PET-OMAD-S+D3(BJ) (machine-learned potential) gives Al2 As5 B2 In4 Sb3 [Pm, monoclinic] a bulk elastic modulus of 66 GPa. MACE-MPA-0 (machine-learned potential) predicts that AuIn [Pm-3m] has a formation energy of -0.12 eV/atom. Experiment gives AuIn (phase not stated) a formation enthalpy of -10.8 kcal/mol, or -0.234 eV/atom (298.15 K). HSE06@PBE predicts that c-zirconia has a calculated VBM–CBM gap of 5.37 eV. Measurements on it find a band gap of 5.8 eV (cubic fluorite, indirect). non-SCC DFTB (tight binding) gives rutile-type silica (under uniaxial strain of +4.5% in the [110] direction) an energy relative to the unstrained structure of 25.98 meV/atom and a stress along the uniaxial loading direction (positive for tension) of 23.24 GPa. DFT (PBEsol) predicts that Nb1 Si4 Ti1 Zr2 [Pmmm, orthorhombic] ((001) plane strained biaxially by +1.2%) has a calculated VBM–CBM gap of 0.00 eV. PBE+D3(BJ) predicts that HfCl₄ (hafnium tetrachloride) [P2/c, monoclinic] has an atomic volume of 27.3 Å3/atom. As measured, it has a volume of 27.35 Å³/atom (diffraction). B3LYP gives Hf1 O8 Si1 Ti2 [Pmmm, orthorhombic] (at a pressure of 7.5 GPa) a calculated VBM–CBM gap of 3.18 eV. DFT (PBE) predicts that Fe2 Mn1 [Cmmm, orthorhombic] ((001) plane strained biaxially by +1.5%) has a maximum first-shell bond length around manganese of 2.888 Å and a relative change in the (001) interplanar spacing of -1.066 %. DFT (PBEsol) predicts that HfTiO4 [Pmmm] (+4.5% shear strain between [001] and [100]) has an energy relative to the unstrained structure of 7.357 meV/atom and a shear stress σ_s of 4.588 GPa. r2SCAN meta-GGA predicts that Ta1 Ti1 [Pm3̄m, cubic] has a N(E_F) of 2.071 states/eV per atom, a ⟨v_F⟩ of 3.672 10⁵ m/s and an E − E(P3m1) of -23.35 meV/atom. PET-OMat-S (machine-learned potential) gives Pt3 W1 [I4/mmm, tetragonal] (under biaxial strain of -2.25% in the (001) plane, other dimensions fixed) (remark: without LO-TO splitting) a highest Γ-point phonon frequency of 194 cm^-1. HSE06 hybrid DFT gives a sheet of PtSe2 a calculated direct gap E_g,dir of 2.272 eV. DFT (PBEsol) predicts that Al1 Ga1 In2 O6 [P6̄m2, hexagonal] has a length of lattice vector a of 3.292 Å, a cell length c of 11.97 Å, a theoretical density of 6.243 g/cm^3 and a mean NN distance of 1.963 Å. r2SCAN meta-GGA predicts that a freestanding sheet of I2 Nb1 Se1 (in-plane ε_xx = ε_yy = +2.4%) has an ionization potential (IP) of 5.39 eV. DFT (PBEsol) gives Ge1 N4 O2 Si2 Ti1 [P1, triclinic] (under uniaxial strain of +2.4% in the [010] direction) an atomic volume of 13.4 Å3/atom. r2SCAN meta-GGA gives a freestanding sheet of Mo1 S2 Te2 W1 (in-plane ε_xx = ε_yy = +1.2%) a CBM effective mass of 0.42 m_0.